La3NTe (Pnma) | DFT (PBEsol) (remark: the magnetic order is undecided) | largest atom-resolved magnetic moment: 0.05 Bohr magnetons | saturation magnetic polarisation Js: 0.04 T | spin polarization ratio at the Fermi energy (absolute value): 19 %
nickel nitride Ni3N (Cmmm) | r2SCAN meta-GGA | largest atom-resolved magnetic moment: 1.08 Bohr magnetons | saturation magnetic polarisation Js: 0.00 T | spin polarization ratio at the Fermi energy (absolute value): 0.00 % | FM stabilisation energy against the most favourable competing order: -17 meV per magnetic atom
Ti2Te3 (Cm) | DFT (PBEsol) (remark: the magnetic order is undecided) | largest atom-resolved magnetic moment: 0.55 Bohr magnetons | saturation magnetic polarisation Js: 0.02 T | spin polarization ratio at the Fermi energy (absolute value): 6 %
lanthanum yttrium silicide La2YSi2 (P4/mbm) | r2SCAN meta-GGA (remark: the magnetic order is undecided) | largest atom-resolved magnetic moment: 0.11 Bohr magnetons | saturation magnetic polarisation Js: 0.05 T | spin polarization ratio at the Fermi energy (absolute value): 9 % | FM stabilisation energy against the most favourable competing order: 3 meV per magnetic atom
Sc3ZrN (R-3m) | r2SCAN meta-GGA (remark: the magnetic order is undecided) | largest atom-resolved magnetic moment: 0.51 Bohr magnetons | saturation magnetic polarisation Js: 0.00 T | spin polarization ratio at the Fermi energy (absolute value): 0.00 % | FM stabilisation energy against the most favourable competing order: 0.0 meV per magnetic atom
nickel platinum telluride Ni7Pt4Te (I4/mmm) | r2SCAN meta-GGA (remark: the magnetic order is undecided) | largest atom-resolved magnetic moment: 0.93 Bohr magnetons | saturation magnetic polarisation Js: 0.45 T | spin polarization ratio at the Fermi energy (absolute value): 56 % | FM stabilisation energy against the most favourable competing order: 0.0 meV per magnetic atom
FeBe2 (P3m1) | r2SCAN meta-GGA (remark: the magnetic order is undecided) | largest atom-resolved magnetic moment: 2.46 Bohr magnetons | saturation magnetic polarisation Js: 0.00 T | spin polarization ratio at the Fermi energy (absolute value): 0.00 % | FM stabilisation energy against the most favourable competing order: -4 meV per magnetic atom; vs experiment: FeBe2 (P63/mmc): saturation moment per atom = 0.6467 μB (5 K, magnetization)
Be1 Ca16 La7 O48 Sb8 (P1) | r2SCAN meta-GGA (remark: the magnetic order is undecided) | largest atom-resolved magnetic moment: 0.11 Bohr magnetons | saturation magnetic polarisation Js: 0.01 T | spin polarization ratio at the Fermi energy (absolute value): 79 %
titanium vanadium oxide Ti3VO6 (R3) | r2SCAN meta-GGA | largest atom-resolved magnetic moment: 1.79 Bohr magnetons | saturation magnetic polarisation Js: 0.11 T | spin polarization ratio at the Fermi energy (absolute value): 100 % | FM stabilisation energy against the most favourable competing order: 62 meV per magnetic atom
magnesium manganese tantalum nitride Mg4MnTaN6 (Fdd2) | r2SCAN meta-GGA | largest atom-resolved magnetic moment: 2.65 Bohr magnetons | saturation magnetic polarisation Js: 0.21 T | spin polarization ratio at the Fermi energy (absolute value): 69 % | FM stabilisation energy against the most favourable competing order: 18 meV per magnetic atom
NiRu3Pt3 (Pnma) | r2SCAN meta-GGA (remark: the magnetic order is undecided) | largest atom-resolved magnetic moment: 0.95 Bohr magnetons | FM stabilisation energy against the most favourable competing order: -3.9 meV per magnetic atom
cobalt antimonide Co10Sb3 (P63/mmc) | r2SCAN meta-GGA | largest atom-resolved magnetic moment: 1.92 Bohr magnetons | saturation magnetic polarisation Js: 1.05 T | spin polarization ratio at the Fermi energy (absolute value): 61 % | FM stabilisation energy against the most favourable competing order: 51 meV per magnetic atom
Co8Pt16BP3 (P4/mmm) | r2SCAN meta-GGA | largest atom-resolved magnetic moment: 2.34 Bohr magnetons | saturation magnetic polarisation Js: 0.58 T | spin polarization ratio at the Fermi energy (absolute value): 38 % | FM stabilisation energy against the most favourable competing order: 37 meV per magnetic atom
Ga14 N16 Ru1 Si1 (Cm) | r2SCAN meta-GGA | largest atom-resolved magnetic moment: 1.01 Bohr magnetons | saturation magnetic polarisation Js: 0.06 T | FM stabilisation energy against the most favourable competing order: 28 meV per magnetic atom
BiCu3Ni4O12 (Im-3) | r2SCAN+rVV10 | largest atom-resolved magnetic moment: 0.92 Bohr magnetons | saturation magnetic polarisation Js: 0.25 T | spin polarization ratio at the Fermi energy (absolute value): 100 % | FM stabilisation energy against the most favourable competing order: 19 meV per magnetic atom
KBa3Sr4Ir4Ta4O24 (P-3m1) | r2SCAN meta-GGA (remark: the magnetic order is undecided) | largest atom-resolved magnetic moment: 0.18 Bohr magnetons | saturation magnetic polarisation Js: 0.02 T | FM stabilisation energy against the most favourable competing order: 0.0 meV per magnetic atom
O16 Rb1 Sr2 Th2 Ti4 V1 (P21/c) | r2SCAN meta-GGA | largest atom-resolved magnetic moment: 1.26 Bohr magnetons | saturation magnetic polarisation Js: 0.00 T | FM stabilisation energy against the most favourable competing order: -37 meV per magnetic atom
Co3Rh2Pd4 intermetallic (I4/mmm) | r2SCAN meta-GGA | largest atom-resolved magnetic moment: 2.30 Bohr magnetons | saturation magnetic polarisation Js: 0.91 T | spin polarization ratio at the Fermi energy (absolute value): 55 % | FM stabilisation energy against the most favourable competing order: 10 meV per magnetic atom
Cr2 Ge3 O18 Sr6 W1 (P-3m1) | r2SCAN meta-GGA | largest atom-resolved magnetic moment: 2.29 Bohr magnetons | saturation magnetic polarisation Js: 0.00 T | FM stabilisation energy against the most favourable competing order: -25 meV per magnetic atom
Co2 H2 Ni13 O32 Zn15 (Cm) | r2SCAN+U | largest atom-resolved magnetic moment: 2.59 Bohr magnetons | saturation magnetic polarisation Js: 0.00 T | FM stabilisation energy against the most favourable competing order: -4 meV per magnetic atom
Ag8Ta7TeF48 (Amm2) | r2SCAN meta-GGA (remark: the magnetic order is undecided) | largest atom-resolved magnetic moment: 0.13 Bohr magnetons | saturation magnetic polarisation Js: 0.01 T
niobium oxide Nb4O5 (P42/nmc) | r2SCAN+rVV10 | largest atom-resolved magnetic moment: 0.17 Bohr magnetons | saturation magnetic polarisation Js: 0.00 T | FM stabilisation energy against the most favourable competing order: -13 meV per magnetic atom
La5Ti2O12 (C2/m) | r2SCAN meta-GGA (remark: the magnetic order is undecided) | largest atom-resolved magnetic moment: 0.11 Bohr magnetons | saturation magnetic polarisation Js: 0.04 T | spin polarization ratio at the Fermi energy (absolute value): 92 % | FM stabilisation energy against the most favourable competing order: 3 meV per magnetic atom
Ti2IrAg2 intermetallic (I4/mmm) | r2SCAN meta-GGA | largest atom-resolved magnetic moment: 0.59 Bohr magnetons | saturation magnetic polarisation Js: 0.00 T | spin polarization ratio at the Fermi energy (absolute value): 0.00 % | FM stabilisation energy against the most favourable competing order: -20 meV per magnetic atom
Mn2InSbO6 (R3) | r2SCAN+U | largest atom-resolved magnetic moment: 4.22 Bohr magnetons | saturation magnetic polarisation Js: 0.00 T | FM stabilisation energy against the most favourable competing order: -11.7 meV per magnetic atom; vs experiment: Mn2InSbO6 (alloy, R3): ordered moment = 3.2 μB (for Mn, 2 K, neutron powder diffraction)
HfMoO4 (P21/c) | r2SCAN meta-GGA | largest atom-resolved magnetic moment: 0.98 Bohr magnetons | saturation magnetic polarisation Js: 0.00 T | FM stabilisation energy against the most favourable competing order: -86 meV per magnetic atom
scandium vanadium oxide Sc2V3O6 (Pnma) | r2SCAN+U | largest atom-resolved magnetic moment: 2.19 Bohr magnetons | saturation magnetic polarisation Js: 0.00 T | FM stabilisation energy against the most favourable competing order: -217.9 meV per magnetic atom
ruthenium niobium oxide Ru2NbO6 (P-421m) | r2SCAN meta-GGA | largest atom-resolved magnetic moment: 0.96 Bohr magnetons | saturation magnetic polarisation Js: 0.00 T | spin polarization ratio at the Fermi energy (absolute value): 0.00 % | FM stabilisation energy against the most favourable competing order: -63.8 meV per magnetic atom
LiCoPt2 (P4/mmm) | r2SCAN meta-GGA (remark: the magnetic order is undecided) | largest atom-resolved magnetic moment: 2.23 Bohr magnetons | saturation magnetic polarisation Js: 0.00 T | spin polarization ratio at the Fermi energy (absolute value): 0.00 % | FM stabilisation energy against the most favourable competing order: -1 meV per magnetic atom
Ag3 O4 Si1 (P-43n) | r2SCAN meta-GGA (remark: the magnetic order is undecided) | largest atom-resolved magnetic moment: 0.15 Bohr magnetons | saturation magnetic polarisation Js: 0.10 T | spin polarization ratio at the Fermi energy (absolute value): 52 % | FM stabilisation energy against the most favourable competing order: 2 meV per magnetic atom
Np4CN3 (Pm-3m) | r2SCAN meta-GGA | largest atom-resolved magnetic moment: 3.10 Bohr magnetons
Lu3Y4Pd4 (P4/mbm) | r2SCAN meta-GGA (remark: the magnetic order is undecided) | largest atom-resolved magnetic moment: 0.14 Bohr magnetons | saturation magnetic polarisation Js: 0.11 T | spin polarization ratio at the Fermi energy (absolute value): 18 %